crystal; space group; case; functional; remark; average volume per atom [Å³/atom]; measured
Ti2WVSi4; Pmmm; -; DFT-r2SCAN; -; 14.0; -
In; I41/amd, #141; -; DFT-PBEsol; -; 26.6; In (I4/mmm): volume = 26.14 Å³/atom (diffraction)
α-Co; -; -; PET-OMat-S (machine-learned potential); -; 10.8; volume = 11.07 Å³/atom (diffraction)
HfZr2O6; Immm, #71; at 3 GPa; DFT-PBEsol; -; 10.6; -
MnP; P63/mmc, #194; -; DFT-PBEsol; "not the ground state; doubtful: it relaxed to a cell whose proportions differ from the given one's by over 8%"; 12.1; MnP (Pnma): volume = 12.34 Å³/atom (diffraction)
Ta2TiC3; P-3m1, #164; -1.5% [0001] uniaxial strain; DFT-PBEsol; -; 10.6; -
Al2GaP3; Cc, #9; +3% (001) biaxial strain; PET-MAD-S 1.6 (machine-learned potential); -; 21.4; -
YLaAl2O6; P21/c, #14; -; DFT-PBEsol; -; 13.1; -
ordered Cs0.5Rb1.5HBr; I4/mmm, #139; -; DFT (LDA); -; 34.7; -
HfSi4C5; P3m1; -; PET-OMat-S (machine-learned potential); -; 11.6; -
Ge4TeSe3; R3m; at 4 GPa; MS2; -; 21.5; -
ScAl3O6; R-3, #148; -; DFT-PBEsol; -; 9.3; -
LaAsP2; C2/m, #12; -; DFT-PBE; -; 21.9; -
Pb3In2O6; I4/mmm, #139; -; DFT-PBEsol; -; 15.9; -
Ir2RhNiAl4; P4mm, #99; +2.25% (001) biaxial strain; DFT-PBE; -; 13.5; -
CaMg4Y; P-6m2, #187; -; PET-OMat-S (machine-learned potential); -; 26.9; -
moncheite (PtTe2); -; -; SevenNet-0 (machine-learned potential); -; 26.4; volume = 24.43 Å³/atom (diffraction)
ordered Mg0.5Cd0.5Te; I-42d, #122; -; PBEsol+D3; -; 33.4; -
Pd2Au3Ag; C2/m, #12; +1% (001) biaxial strain; DFT-PBEsol; -; 16.2; -
Rb3BrI2; P-3m1, #164; -; DFT-PBE; -; 49.3; -
perovskite Ti3AlN; -; -; DFT-PBEsol; -; 13.6; -
CeCuSiH; P-3m1, #164; -; SevenNet-l3i5+D3(BJ) (machine-learned potential); -; 14.9; -
6H-ZnS; P63mc; started as P63mc (form 1); PET-OMat-S+D3(BJ) (machine-learned potential); -; 19.5; ZnS (10-layer polytype, P63mc): volume = 19.76 Å³/atom (diffraction)
SrPb3; Pm-3m, #221; +1% (111) biaxial strain; DFT-PBEsol; -; 30.5; unstrained SrPb3 (P4/mmm): volume = 30.84 Å³/atom (diffraction)